Calculated properties

Within PBEsol, Si substituting for P in AlP [Imm2] (under -1% of biaxial strain in the (110) plane, 1 in 16) is found to have a lattice constant a of 3.830 Å, a lattice constant b of 3.913 Å, a lattice constant c of 5.416 Å, a mean distance from the doped site to its 4 nearest neighbours of 2.404 Å and a change in volume per atom of 0.575 %.
Within r2SCAN, the (001) surface of V4GaS8 [F-43m] (4.8 Å film) is found to have a magnetic moment of 0.38 μB/atom.
Within LDA, a 2D sheet of Ga2SeS [P-3m1] (2L) is found to have a computed smallest direct gap of 1.861 eV.
The neutral Ti self-interstitial in Ti2C [Fd-3m] (in the carbon-rich limit, using a cell of 24 atoms) was studied in MACE-MPA-0 (machine-learned potential), where its formation energy equals 5.87 eV.
Sc2Ta2AlGa3Si4 [C2] was studied in PBE, where its formation energy equals -0.27 eV/atom.
Measurements on NiS2 (Pa-3) find a formation enthalpy of -131.4 kJ/mol (298 K). Within PBE, pyrite-type NiS2 (remark: doubtful: it includes the strain energy of another functional's geometry) is found to have a formation energy of -0.26 eV/atom.
Within MACE-MPA-0 (machine-learned potential), NaLaHfZrO6 [I-4] is found to have a formation energy of -3.35 eV/atom.
the (111) L12 Ni3Fe surface (4.0 Å slab) was studied in PBEsol, where its spin polarisation near the Fermi level equals -67.80 % and its largest spin moment on one atom equals 2.852 μB.
As measured, ZnSe (F-43m) has a volume of 22.55 Å³/atom (diffraction). ZnSe was studied in PBE, where its volume equals 23.6 Å³/atom.
A neutral missing C atom in V2AlC MAX phase [P63/mmc] (cell size N_atoms = 32) was studied in r2SCAN, where its density of states within about 0.4 eV of the Fermi level equals 0.582 states/eV per atom.
A neutral Mg vacancy in MgCuAl2 [Cmcm] (32-atom cell) was studied in r²SCAN+D3(BJ), where its density of states within about 0.4 eV of the Fermi level equals 0.273 states/eV per atom.
Experimentally, AlN (P63mc) has an ionisation energy of 9.5 eV (air-exposed epitaxial film, unchanged after sputter and anneal, synchrotron ARUPS). the (10-10) AlN surface (16.3 Å slab) was studied in PBE, where its ionization potential equals 5.63 eV.